Ge2 Sb1 Se6 Tl1 (space group P1) by r2SCAN+rVV10 -> cell volume per atom 28.4 Å³ per atom
Ag3 Li9 Sb4 (space group P-43m) by r2SCAN -> cell volume per atom 17.9 Å³ per atom
AuCu3-type ThSn3 (space group Pm-3m) by r2SCAN+rVV10 -> cell volume per atom 26.3 Å³ per atom [measured: volume 26.31 Å³/atom (diffraction)]
N4 Sc1 Ti3 (space group Pm-3m) by r2SCAN, from the optical spectrum -> plasma frequency of the conduction electrons 6.79 eV [measured: Ti0.75Sc0.25N (alloy, Fm-3m): plasma energy 6.7 eV (film, spectroscopic ellipsometry)]
Br4 Ca1 Pb1 (space group P2_12_12) by rev-vdW-DF2 -> net spin moment 0.00 μB/atom
Na3NbO4 (space group C2/m) by HSE06 -> theoretical E_g (direct) 5.67 eV
Nd2 Sb1 Te3 (space group P2_1/m) by r2SCAN+rVV10 (remark: 4f moments left out) -> net spin moment 0.00 μB/atom
Cl1 Pb2 Te2 Tl1 (space group I4/mmm) by r2SCAN -> calculated density 7.22 g cm⁻³, energy relative to competing phases 25 meV per atom, E_coh per atom 2.96 eV per atom
Al1 As2 Li3 (space group Ibam) by r2SCAN -> cell volume per atom 17.8 Å³ per atom
Li2 Se1 Te1 Zn1 (space group P3m1) by r2SCAN -> cell volume per atom 21.7 Å³ per atom
RbNaSO3 (space group P-3m1) by r2SCAN+rVV10 -> calculated density 3.41 g cm⁻³, energy relative to competing phases 93 meV per atom, E_coh per atom 4.14 eV per atom
YRh3Zn2 (space group Cmmm) by r2SCAN -> ω_max(Γ) without LO-TO splitting 290 cm-1, lowest optical phonon frequency 75 cm-1, ν(Y) for oscillation in unison with its own images 111 cm-1